DFT results

1. SnCdAg₂TeS₂Se in Cm, no. 8, uniaxial [010] strain of +2.4%: GGA-PBEsol mean atomic volume 26.8 Å3/atom
2. hexagonal ZnTe in P6₃mc, no. 186: GGA-PBEsol mean atomic volume 28.0 Å3/atom [experiment: volume = 27.59 Å³/atom (diffraction)]